Calculated properties

[RPA@PBEsol] RuVCoGa in F-43m (remark: doubtful: it includes the strain energy of another functional's geometry): formation energy = -0.35 eV atom⁻¹
[SevenNet-0 (machine-learned potential)] KBaAs in #189: formation energy = -0.76 eV atom⁻¹
[WC] chalcopyrite lithium indium diselenide (remark: doubtful: it includes the strain energy of another functional's geometry): formation energy = -0.84 eV atom⁻¹
[MS-PBEl] HfTiSe2Te2 in Cm (remark: doubtful: it includes the strain energy of another functional's geometry): formation energy = -0.99 eV atom⁻¹
[WC] NiCu6 in R-3: formation energy = 0.00 eV atom⁻¹
[HSE06] Ta3V2CN4 in #156: formation energy = -1.03 eV atom⁻¹
[revTPSS] CaMgO2 in Pmmn (remark: doubtful: it includes the strain energy of another functional's geometry): formation energy = -2.82 eV atom⁻¹
[PET-OMAD-S (machine-learned potential)] ZrTi2N in #65: formation energy = -1.09 eV atom⁻¹
[PET-OMAD-S (machine-learned potential)] Ag4B4TeSSe6 in P1: formation energy = -0.06 eV atom⁻¹
[MACE-MPA-0 (machine-learned potential)] Mn2PtNi9 in #123: formation energy = -0.10 eV atom⁻¹
[r2SCAN+rVV10] MoNi3Si5 in P3m1: formation energy = -0.28 eV atom⁻¹
[OFR2] Zr6CuSn in #200: formation energy = -0.21 eV atom⁻¹
[PET-OMAD-S (machine-learned potential)] CaPt6B2 in #191: formation energy = -0.55 eV atom⁻¹
[PET-OMat-S (machine-learned potential)] Ga2AlTe4 in #1: formation energy = -0.31 eV atom⁻¹
[SevenNet-l3i5 (machine-learned potential)] Ba2InO3F in #129: formation energy = -2.53 eV atom⁻¹
[PBEsol] InNi4Ga3 in #166: formation energy = -0.33 eV atom⁻¹
[PBEsol] hexagonal magnesium diboride: formation energy = -0.14 eV atom⁻¹; vs measured: formation enthalpy = -51.5 kJ/mol (calorimetry)
[HSE06] AgAl2AsSe2 in #119: formation energy = -0.71 eV atom⁻¹
[RPA@r2SCAN] W2Mo3N5 in #187: formation energy = -0.24 eV atom⁻¹
[vdW-DF2] CaTiF5 in #15 (remark: doubtful: it includes the strain energy of another functional's geometry): formation energy = -4.08 eV atom⁻¹
[LDA] Fe5GaAl4 in #123 (remark: doubtful: it includes the strain energy of another functional's geometry): formation energy = -0.36 eV atom⁻¹
[r2SCAN] Zn4AtI7 in Cm (remark: doubtful: it includes the strain energy of another functional's geometry): formation energy = -0.72 eV atom⁻¹
[r2SCAN+rVV10] CoCuBi in #216 (remark: doubtful: it includes the strain energy of another functional's geometry): formation energy = 0.72 eV atom⁻¹
[MACE-MPA-0 (machine-learned potential)] Co3Ag3Cu in Cm: formation energy = 0.31 eV atom⁻¹
[HSE06] InGaAs2 in #74 (remark: doubtful: it includes the strain energy of another functional's geometry): formation energy = -0.04 eV atom⁻¹
[r2SCAN+D3(BJ)] TaNbW6S12Se4 in #44 (remark: doubtful: it includes the strain energy of another functional's geometry): formation energy = -0.93 eV atom⁻¹
[rev-vdW-DF2] AsS2 in #12: formation energy = -0.18 eV atom⁻¹
[r2SCAN] V3FeN in #63: formation energy = -0.55 eV atom⁻¹
[HSE06] TaW2SiMo2 in I4/mmm: formation energy = 0.00 eV atom⁻¹
[WC] Sr2SiS4 in P21/m (remark: doubtful: it includes the strain energy of another functional's geometry): formation energy = -1.63 eV atom⁻¹
[LDA] PtMoSe4 in C2/m (remark: doubtful: it includes the strain energy of another functional's geometry): formation energy = -0.28 eV atom⁻¹
[vdW-DF-C09] La5BiSe4 in I4/m (remark: doubtful: it includes the strain energy of another functional's geometry): formation energy = -1.83 eV atom⁻¹